First-principles data

| crystal | symmetry | case | method | remark | result | experimental value |
|---|---|---|---|---|---|---|
| cubic perovskite BaNiO3 | Pm-3m | on the lattice of SrNiO3 | r2SCAN meta-GGA | - | maximum local spin moment 0.958 μB | - |
| TiHfTe4 | P2/m | - | HSE06 hybrid DFT | - | calculated E_g 0.00 eV | - |
| ZnPdRuSr2 | Imm2 | - | r2SCAN meta-GGA | - | DOS within ~0.2 eV of E_F 0.566 states/eV per atom | - |
| CoCeAs2 | P4/nmm | - | PET-OMat-S (machine-learned potential) | - | single-crystal elastic constant C44 63.21 GPa; Poisson's ratio (Hill) 0.241; polycrystalline longitudinal elastic wave velocity v_l 4.547 km/s; transverse wave speed c_T in a polycrystalline solid 2.655 km/s; Debye characteristic temperature from elastic data 328.4 K | - |
| Hg5CdS5Se | P3m1 | - | M06-HF | - | calculated E_g 5.07 eV | - |
| La5ScSb6 | C2/m | - | TM | doubtful: it includes the strain energy of another functional's geometry | E_form -1.21 eV per atom | - |
| VCsCl6 | F-43m | - | PET-OMat-S (machine-learned potential) | - | bulk modulus K 5 GPa | - |
| Cu2CaO3 | Cmmm | - | DFT-LDA | - | calculated E_g 0.00 eV | - |
| Pd2MnGa | Fm-3m | - | r2SCAN meta-GGA | - | volume 14.6 Å3/atom | - |
| SnGe5Pb2 | Pmm2 | uniaxial strain ∥ [001]: -2.25%, transverse dimensions constant | HSE06 hybrid DFT | - | DOS within ~0.2 eV of E_F 0.075 states/eV per atom | - |
| Al2ZnS2TeSe | P1 | at the lattice parameters of ZnGa2S2TeSe | PBEsol+D3(BJ) | - | effective mass of electrons 0.22 m_e | - |
| CuLu3O6 | P-1 | - | r2SCAN meta-GGA | - | lattice constant a 3.469 Å; b lattice parameter 5.331 Å; c 6.803 Å; calculated density 9.246 g/cm³; average nearest-neighbor distance 2.018 Å; shortest center-to-vertex distance in the Cu coordination polyhedron 1.842 Å | - |
| Al2GaP3 | P3m1 | - | DFT (PBEsol) | - | E_form -0.52 eV per atom | - |
| L10 CoPt | P4/mmm | -2.25% biaxial strain in the (001) plane | r2SCAN meta-GGA | - | volume 13.0 Å3/atom | unstrained CoPt (P4/mmm): volume = 13.34 Å³/atom (diffraction) |
| Al3Hf4 | P6/mmm | (0001) biaxial strain, ε = +3% | r2SCAN meta-GGA | - | perpendicular strain ε_⊥ along the (0001) normal -1.532 % | - |
| Be2KBO3F2 | R32 | - | SCAN | doubtful | orientationally averaged effective hole mass (harmonic average) 2.595 m_e | - |